Task: estimate the r²SCAN result for MgHf4Se8 (R-3m).
Answer: formation energy -1.5 eV per atom

Q: What does r2SCAN, of the electrons alone, at long wavelengths give for Cs2BiReO6 (Cm)?
A: The refractive index is 1.734 and the birefringence is 0.082.

Q: What does r2SCAN+rVV10 give for Li2SiAs2 (I-42d)?
A: The formation energy is -0.5 eV per atom.

Task: estimate the r²SCAN result for La2CaO3Te (#12).
Answer: formation energy -3.2 eV per atom

Q: What does r²SCAN give for PdBaO2 (#63)?
A: The share of the lattice thermal conductivity that is tunnelling between modes at 300 K by the Boltzmann equation in r2SCAN is 2 %, the ratio of the lattice thermal conductivity in r2SCAN at 300 K in the best direction to that in the worst is 2.7, the lattice thermal conductivity in r2SCAN at 300 K in the worst direction is 4.21 W/(m K), the mean width of the phonons, as a share of their frequency, in r2SCAN at 300 K is 2.3 %, the lattice thermal conductivity in its best direction at 300 K by the Boltzmann equation in r2SCAN is 11.33 W/(m K) and the free path beyond which half of the heat is carried at 300 K by the Boltzmann equation in r2SCAN is 19.8 nm.

Task: estimate the r²SCAN result for NbTi6Zr (#160).
Answer: volume 18 Å³ per atom

Task: estimate the r²SCAN result for chromium(III) carbodiimide (Cr2(CN2)3) (#167).
Answer: density 3.05 g/cm³, energy above competing phases 50 meV/atom and cohesive energy 5.59 eV/atom

Task: estimate the phonons alone in r2SCAN, at 300 K result for zirconium silicon selenide (ZrSiSe) (#129).
Answer: mean free path of electrons at 300 K in r2SCAN 39.5 nm

Task: estimate the r2SCAN+rVV10, from the optical spectrum result for Cd2Lu (#191).
Answer: plasma energy of the free electrons 6.11 eV

Task: estimate the r2SCAN+rVV10 result for AgBrF4 (#12).
Answer: bulk modulus 37 GPa

Task: estimate the HSE result for K2TiOF4 (P4mm) (remark: without LO-TO splitting).
Answer: highest zone-center phonon frequency 663 cm⁻¹

Q: What does r²SCAN give for KTaSiO5 (Cm)?
A: The formation energy is -2.9 eV per atom.

Task: estimate the r2SCAN+rVV10 result for Sc2VO8As (#119).
Answer: density 4.12 g/cm³, energy above competing phases 1 meV/atom and cohesive energy 6.12 eV/atom

Experiment gives ZrNCl (R-3m) a volume of 17.29 Å³/atom (diffraction).
Q: What does r2SCAN+D4 give for zirconium chloronitride (ZrNCl) (#166)?
A: The volume is 18 Å³ per atom.

Q: What does r²SCAN give for CuLuS2 (#160)?
A: The formation energy is -1.5 eV per atom.

Task: estimate the r²SCAN result for Bi2Pb2Te5 (#164).
Answer: mean screening shift of Te 3d5/2 0.32 eV

Q: What does isotropic Eliashberg theory in PBEsol give for RaSrHg (I4mm)?
A: The superconducting temperature by isotropic Eliashberg theory is 0.1 K.

Q: What does r2SCAN+rVV10 give for SnRbF3 (#160)?
A: The net magnetic moment is 0.0 μB per atom.

Q: What does r²SCAN give for Co2FeTi (#225)?
A: The volume is 12 Å³ per atom.

Task: estimate the HSE06+D3 result for potassium metatantalate (KTaO3) (#221).
Answer: net magnetic moment 0.0 μB per atom

Q: What does optB86b-vdW give for SrB2H6 (#160)?
A: The density is 2.09 g/cm³ and the energy above competing phases is 25 meV/atom.

Task: estimate the r2SCAN+rVV10 with independent particles and HSE06's gap result for KAuCl3 (C2/m).
Answer: electronic permittivity by independent particles 5.63 and spread of the onset of absorption between polarisations 0.62 eV

As measured, TiB2 (hexagonal, P6/mmm) has a cohesive energy of 6.53 eV per atom (atomization energy from thermochemical data at 298 K). As measured, TiB2 (hexagonal, hP3, P6/mmm) has a density of 4.5 g/cm³.
Task: estimate the r²SCAN result for titanium diboride (TiB2) (#141).
Answer: density 4.55 g/cm³, energy above competing phases 22 meV/atom, cohesive energy 6.78 eV/atom and states at Fermi level 0.05 per eV per atom

Task: estimate the HSE result for LuCsS2 (#194).
Answer: calculated band gap 3.1 eV